DFT results

open-framework Si (Si24) (Cmcm) (+1.5% biaxial strain in the (100) plane) was studied in spline MEAM (force field), where its atomic volume equals 21.4 Å3/atom. Measurements on unstrained Si (Fd-3m) find a volume of 20.02 Å³/atom (300 K, diffraction). A sheet of In2SeS (-1% biaxial strain in its plane) was studied in SevenNet-0 (machine-learned potential) (remark: without LO-TO splitting), where its highest optical phonon frequency at Γ equals 274 cm-1. Cs3Ag2Cl5 (P4/mmm) was studied in DFT-LDA (remark: doubtful: it includes the strain energy of another functional's geometry), where its formation enthalpy equals -1.27 eV atom⁻¹. Within r2SCAN meta-GGA, Th3Al2 (P4/mbm) is found to have an atomic volume of 27.6 Å3/atom. TaMoCo3Ni3 (Pm) was studied in GGA-PBE, where its formation enthalpy equals -0.18 eV atom⁻¹. Within GGA-PBE, L10 AuAg (P4/mmm) (remark: doubtful: the k-mesh, or the interpolation on it, may be too coarse) is found to have an electronic DOS in a window of about ±0.2 eV centered on the Fermi energy of 0.241 states/eV per atom. Within Tersoff (force field), 19H-silicon carbide (uniaxial strain ε = +1.5% along [0001]) is found to have an atomic volume of 10.2 Å3/atom. Measurements on unstrained SiC (P3m1) find a volume of 10.34 Å³/atom (diffraction). TiMoCo4 (F-43m) was studied in DFT-LDA (remark: doubtful: it includes the strain energy of another functional's geometry), where its formation enthalpy equals -0.11 eV atom⁻¹. MgCdZnO3 (Imm2) was studied in PBE0@PBE, where its calculated band gap equals 2.95 eV. Ag2Cu3InSn2 (Pm) was studied in GGA-PBE, where its formation enthalpy equals 0.07 eV atom⁻¹. Within r2SCAN meta-GGA, InAl3AsP3 (Cm) is found to have a formation enthalpy of -0.62 eV atom⁻¹. YAgO2 (P-6m2) (initial structure: P-6m2) was studied in MACE-MPA-0 (machine-learned potential), where its B0 equals 107 GPa. SnGeO4 (P2/c) (under biaxial strain of -3.6% in the (100) plane, other dimensions fixed) was studied in r2SCAN meta-GGA, where its lowest zone-centre optic mode frequency (negative when imaginary) equals 163.3 cm-1, its mean high-frequency relative permittivity equals 3.951 and its zero-frequency electronic refractive index (directional average) equals 1.988. Within GGA-PBE, In2PAs (R3m) is found to have an atomic volume of 28.0 Å3/atom. Within r2SCAN meta-GGA, α-titanium is found to have an atomic volume of 17.3 Å3/atom. Experimentally, Ti (P63/mmc) has a volume of 17.66 Å³/atom (diffraction). Within PBEsol+D3(BJ), Cd3ZnTe4 (P-43m) is found to have an atomic volume of 31.4 Å3/atom.